LuZrTi2P2 (I4mm), -1.5% biaxial strain in the (001) plane | MACE-MPA-0 (machine-learned potential) (remark: without LO-TO splitting) | highest zone-center phonon: 347 cm⁻¹
YCuS₂ (P2/m) | DFT-PBEsol (remark: without LO-TO splitting) | highest zone-center phonon: 337 cm⁻¹
NaInSTe (Cc), on the lattice of NaGaSTe | DFT-r2SCAN (remark: without LO-TO splitting) | highest zone-center phonon: 347 cm⁻¹
Hg2Zn3S2Se3 (R3m), on the lattice of Cd2Zn3S2Se3 | PET-OMat-S (machine-learned potential) (remark: without LO-TO splitting) | highest zone-center phonon: 305 cm⁻¹
Mg₂La₂Sb₂N (I4/mmm) | DFT-HSE06 (remark: without LO-TO splitting) | highest zone-center phonon: 418 cm⁻¹
ZrOHI (R3̄m) | rVV10 (remark: without LO-TO splitting) | highest zone-center phonon: 1192 cm⁻¹
beta-NaFeO2-type magnesium silicon nitride, under biaxial strain of +2.25% in the (100) plane, other dimensions fixed | DFT-r2SCAN (remark: without LO-TO splitting) | highest zone-center phonon: 923 cm⁻¹; vs experiment: unstrained MgSiN2 (wurtzite-derived orthorhombic, Pna21): highest zone-centre phonon 1026 cm⁻¹ (powder, Raman)
Mg2CdZn2S5 (I-4m2) | DFT-PBEsol (remark: without LO-TO splitting) | highest zone-center phonon: 408 cm⁻¹
PNO (I212121), +1% biaxial strain in the (010) plane | DFT-PBEsol (remark: without LO-TO splitting) | highest zone-center phonon: 1262 cm⁻¹
CrMo₃Ru₂ (R3̄m) | DFT-r2SCAN (remark: without LO-TO splitting) | highest zone-center phonon: 386 cm⁻¹
Pd2Ag2Al (I4/mmm), +4.5% shear strain between [100] and [001] | EAM (force field) (remark: without LO-TO splitting) | highest zone-center phonon: 287 cm⁻¹
SnGe (Imm2), +2.25% shear strain between [010] and [100] | DFT-r2SCAN (remark: without LO-TO splitting) | highest zone-center phonon: 250 cm⁻¹